DFT results

When Mn2Fe4PdNi5 intermetallic (Pmm2) is calculated with r2SCAN (remark: doubtful: it relaxed to a cell whose proportions differ from the given one's by over 8%), the formation energy is -0.13 eV per atom.
When Zr4BN3 (Pm-3m) is calculated with PBEsol, the volume is 12.3 Å³ per atom.
We ran LDA on RuFe3Al4 intermetallic (P4/mmm) (remark: doubtful: it includes the strain energy of another functional's geometry) and found that its formation energy is -0.48 eV per atom.
We ran PBEsol on V2Re7 intermetallic (P-3m1) ((0001)-plane biaxial strain: -0.8%) and found that its density of states within about 0.2 eV of the Fermi level is 0.797 states/eV per atom, its energy relative to the unstrained cell is 3.395 meV/atom and its mean in-plane stress, positive in tension is -4.765 GPa.
When Sr2Bi2O2Se3 (P21/c) at ambient pressure is measured, the volume is 24.33 Å³/atom (295 K, diffraction). We ran r2SCAN on Sr2Bi2O2Se3 (C2/m) (at p = 6 GPa) and found that its volume is 22.3 Å³ per atom.
When Au3SbO6 (Cmmm) is calculated with SevenNet-l3i5 (machine-learned potential), the lowest optical phonon at the zone centre (negative if imaginary) is -191.9 cm⁻¹.
When the silver cadmium aluminum selenide AgCd2AlSe4 (P1) (P1 configuration, 50% heteroatomic pairs) is calculated with PET-OMat-S (machine-learned potential), the volume is 27.6 Å³ per atom.
When the magnesium silver tin sulfide MgAg2SnS4 (P-42m) is calculated with SCAN, the mean electron effective mass is 0.19 electron masses.
When AgGaSTe (R3m) is calculated with TM (remark: doubtful: it includes the strain energy of another functional's geometry), the formation energy is -0.12 eV per atom.
We ran r2SCAN on V3WSi2C6 (P3m1) and found that its volume is 11.3 Å³ per atom.
When the lithium iron iodide LiFeI4 (P2/m) (magnetic ordering: ferromagnetic) is calculated with MS1, the computed band gap is 0.28 eV.
When NbTi2SSe5 (P3m1) ((0001)-plane biaxial strain: +2%) is calculated with vdW-DF-cx, the density of states within about 0.2 eV of the Fermi level is 0.483 states/eV per atom.
When In2Sb4O8BrCl (I4/mmm) is calculated with TASK, the mean electron effective mass is 0.30 electron masses.
When Hf5Ru3 intermetallic (P4/mmm) is calculated with r2SCAN, the density of states within about 0.2 eV of the Fermi level is 0.641 states/eV per atom, the shear modulus (Hill average) is 89.72 GPa, the Young's modulus (Hill average) is 229.2 GPa, the elastic constant C11 is 339.9 GPa, the elastic constant C12 is 91.23 GPa and the elastic constant C13 is 105.0 GPa.
When In4GaB2P7 (Imm2) (lattice parameters set to In4GaB2As7 values) is calculated with LDA, the computed smallest direct gap is 0.244 eV.
We ran r2SCAN on the hafnium titanium oxide Hf2TiO5 (Cmc21) (at p = 6 GPa) and found that its largest spin moment on one atom is 1.277 μB.
We ran PBEsol on the iron indium antimonide Fe6InSb (P4/mmm) and found that its density of states within about 0.2 eV of the Fermi level is 0.926 states/eV per atom, its spin polarisation near the Fermi level is -43.47 %, its largest spin moment on one atom is 2.324 μB, its magnetocrystalline anisotropy (positive for an easy axis) is 0.014 meV/atom, its magnetocrystalline anisotropy per volume (positive for an easy axis) is 0.167 MJ/m³ and its orbital moment of the most magnetic element is 0.066 μB.
We ran PBEsol on Ag2CdSiS2Se2 (C2) (uniaxial strain ∥ [010]: +1.6%, transverse dimensions constant) and found that its hole mass (harmonic mean over directions) is 1.029 m_e, its energy relative to the unstrained cell is 1.190 meV/atom and its uniaxial stress, positive in tension is 1.157 GPa.
We ran rev-vdW-DF2 on VHfSe3Te (Pm) and found that its volume is 23.6 Å³ per atom.
When Zr5Pt4Au (P4/mmm) is calculated with r2SCAN (remark: doubtful: the cell is unstable against strain in DFT), the elastic constant C11 is 134.9 GPa, the elastic constant C12 is 160.5 GPa, the elastic constant C13 is 165.8 GPa, the elastic constant C33 is 265.9 GPa and the elastic constant C44 is 82.52 GPa.
When the barium ruthenium zinc oxide Ba2RuZnO6 (Fm-3m) is calculated with r2SCAN (remark: not the ground state), the bulk modulus is 141 GPa.
When Al2TeSe2 (P1) is calculated with HSE06, the volume is 27.8 Å³ per atom.
We ran PBEsol on YAgSe2 (P-421m) and found that its elastic Debye temperature is 247.2 K.
When ordered Pd2In0.5Ga2.5 (Cm) (+2.25% [010]/[100] shear strain) is calculated with AM05, the density of states within about 0.2 eV of the Fermi level is 0.294 states/eV per atom.
We ran SOGGA on NbPt3 (Pmmn) and found that its computed band gap is 0.00 eV.
Experiment gives Ar (Fm-3m) a band gap of 14.2 eV (fcc). When face-centered cubic argon is calculated with LDA (VWN), the computed band gap is 8.12 eV.
When Mn5Rh intermetallic (P4/mmm) is calculated with PBEsol, the transverse speed of sound in a polycrystal is 2.885 km/s and the elastic Debye temperature is 424.7 K.
When the tantalum tungsten molybdenum nitride TaW4MoN6 (P-6m2) ((11-20)-plane biaxial strain: +1.5%) is calculated with PET-MAD-S 1.6 (machine-learned potential), the energy relative to the unstrained cell is 8.166 meV/atom and the mean in-plane stress, positive in tension is 8.470 GPa.
When the calcium sodium iodide CaNa2I4 (C2/m) is calculated with PET-MAD-S 1.6 (machine-learned potential) (remark: without LO-TO splitting), the highest zone-center phonon frequency is 193 cm⁻¹.
When the magnesium lanthanum germanide Mg3La4Ge (P4/mmm) is calculated with HSE06, the computed band gap is 0.00 eV.
When BaSr3SeTe3 (Amm2) (-2% biaxial strain in the (010) plane) is calculated with r2SCAN, the hole mass (harmonic mean over directions) is 0.436 m_e, the energy relative to the unstrained cell is 9.580 meV/atom and the mean in-plane stress, positive in tension is -2.115 GPa.
We ran HISS on C3H3BrN2O3 (P21/m) ((001) in-plane biaxial strain of +1%, no out-of-plane cell relaxation) and found that its computed smallest direct gap is 4.728 eV.